Computed values

We ran r2SCAN on RhRuO4 [I41md] and found that its E_f is -1.10 eV per atom.
When PtIrPrB [P3₂12] is calculated with PBE, the rigidity modulus is 42 GPa and the elastic modulus (E) is 116 GPa.
We ran r2SCAN+U on SrCoB₂O₆ [R3̄] (element: Li) and found that its average binding energy of interstitial Li is 3.69 eV per atom, its average open-circuit voltage (OCV) for Li insertion is 3.69 V, its volume expansion upon Li insertion is 11.4 %, its decomposition energy after filling with lithium (negative if stable) is 101 meV/atom and its V_avg for Li intercalation is 3.69 V.
When Fe5Ti3O12 [P1] is calculated with r2SCAN+U, the crystal density is 4.87 g/cm³ and the E_hull (compound itself excluded from the hull) is 13 meV/atom.
We ran PBE on MnRe₂B₃ [Cmcm] (no spin) and found that its E_f is -0.23 eV per atom.
We ran r2SCAN+rVV10 on Ca2PbCl6 [P-6] and found that its atomic volume is 23.0 Å³/atom.
We ran HSE06 on Na2LiSb [P63/mmc] and found that its calculated band gap is 1.33 eV.
We ran PBE on TlY₃N [Pm3̄m] and found that its calculated band gap is 0.00 eV.
We ran r2SCAN on MnCa₃Li₅N₆ [P2₁/m] and found that its crystal density is 2.75 g/cm³, its E_hull (compound itself excluded from the hull) is 13 meV/atom and its E_coh per atom is 3.84 eV per atom.
When Fe₂BaGe₂ [I4/mmm] is calculated with r2SCAN+rVV10, the largest atom-resolved magnetic moment is 2.75 μB, the J_s is 0.00 T, the abs(P(E_F)) is 0.0 % and the energy change from FM to the most stable non-FM ordering is -92 meV per magnetic atom.
When TaFeSr₂O₆ [P4/mmm] is calculated with r2SCAN+U, the atomic volume is 13.1 Å³/atom. In experiments on TaFeSr2O6 (P21/c), the volume is 12.57 Å³/atom (diffraction).
We ran HSE06 on NaF [R3m] and found that its E_f is -2.79 eV per atom. Experiment gives NaF (villiaumite, Fm-3m) a formation enthalpy of -573.6 kJ/mol (298 K).
When ordered Ba₀.₅Sr₀.₅Be₂P₂ [C2/m] is calculated with r2SCAN, the calculated lowest direct bandgap is 0.82 eV.
We ran r2SCAN on YbNaS₂ [R3̄m] and found that its largest atom-resolved magnetic moment is 0.76 μB, its J_s is 0.00 T, its abs(P(E_F)) is 0.0 % and its energy change from FM to the most stable non-FM ordering is -8 meV per magnetic atom. When YbNaS2 (R-3m) is measured, the saturation moment per atom is 0.4 μB (in a saturating field, in the basal plane, high-field magnetization).
We ran r2SCAN+rVV10 on HoO₂H [Pmn2₁] and found that its E_f is -2.90 eV per atom.
We ran r2SCAN on SrCa3N [R3m] and found that its E_f is -0.45 eV per atom.
When orthorhombic TiLaO₃ [Pnma] is calculated with r2SCAN+U, the net magnetic moment μ is 0.00 μB per atom. When TiLaO3 (phase not stated) is measured, the saturation moment per atom is 0.0014 μB (4.2 K, weak ferromagnet).
We ran r2SCAN on PaNH₂ [Fm3̄m] and found that its crystal density is 11.77 g/cm³, its E_coh per atom is 4.54 eV per atom and its D(E_F) is 0.23 per eV per atom.
When PdCs₂Cl₆ [Fm3̄m] is calculated with r2SCAN+rVV10, the net magnetic moment μ is 0.00 μB per atom.
We ran HSEsol on Be2SeS [I-42d] and found that its calculated band gap is 3.52 eV.
When scheelite-type TcAgO₄ is calculated with r2SCAN, the net magnetic moment μ is 0.00 μB per atom.
We ran HSE06 on LaMgBeH7 [P1] and found that its calculated band gap is 3.58 eV.
When Al₄InAgSe₈ [C2] is calculated with HSEsol, the net magnetic moment μ is 0.00 μB per atom.
When Fe₂SbO₆ [P4̄2₁m] (double counting: following, kelvin: 600) is calculated with PBEsol+DMFT at 600 K, the magnetic-ion contribution to the states at the poorer edge of the DMFT gap (0 if there is no gap or a wide band sets it) is 29 %.